Simulation summary

Calculations on ZrMo2O8 (P-3m1) with r2SCAN+U yield a volume per atom of 16.8 Å³ per atom. As measured, ZrMo2O8 (C2/c) has a volume of 13.00 Å³/atom (diffraction). Calculations on RbBePO4 (F-43m) with r²SCAN yield a volume per atom of 13.8 Å³ per atom. Calculations on K6LaSb3 (Cmc21) with r2SCAN+rVV10 yield a net magnetization of 0.00 Bohr magnetons per atom. With r2SCAN+U fit to orders, we obtain for NiF3 (R-3) a spin-wave bandwidth from exchange constants fitted to magnetic orderings of 38 meV, a θ_CW (fit to energies of magnetic configurations) of 99 K and a spin stiffness D (fit to magnetic orderings) of 142 meV Å². Calculations on Na2(ClO4)F (Ima2) with r²SCAN yield a volume per atom of 14.1 Å³ per atom. Calculations on GdPt2Ge2 (C2/m) with r²SCAN yield a formation energy from the elements of -0.93 eV atom⁻¹. With r2SCAN+U, we obtain for K2CoPdF6 (P-1) a net magnetization of 0.10 Bohr magnetons per atom. Calculations on Rb2Pt3S4 (Fmmm) with r2SCAN+rVV10 yield a shear elastic modulus of 12 GPa and a Young's modulus (Y) of 32 GPa. With r²SCAN, we obtain for Ag2TaNbS4 (P-6m2) a formation energy from the elements of -0.92 eV atom⁻¹. With r2SCAN+rVV10, we obtain for Cs3Cr2H3F6 (P3m1) a formation energy from the elements of -2.20 eV atom⁻¹. With r2SCAN+rVV10, we obtain for KH3PO4F (P3) a formation energy from the elements of -1.93 eV atom⁻¹. With derived from the RPA on formation and cohesion (on PBEsol's orbitals), we obtain for Li5CoNi2Si4 (P-3m1) a RPA-calculated energy of formation per atom of lithium of -0.83 eV. Calculations on Ba6O5(OH)2 (P1) with r²SCAN yield a theoretical band gap E_g of 2.34 eV. Calculations on Lu2MnCrO7 (C2) with r2SCAN+U yield a net magnetization of 0.45 Bohr magnetons per atom. With PBE, we obtain for Rb4Fe2S5 (P-1) a net magnetization of 0.00 Bohr magnetons per atom. With r²SCAN, we obtain for Li2Cl3 (C2/m) a volume per atom of 19.1 Å³ per atom.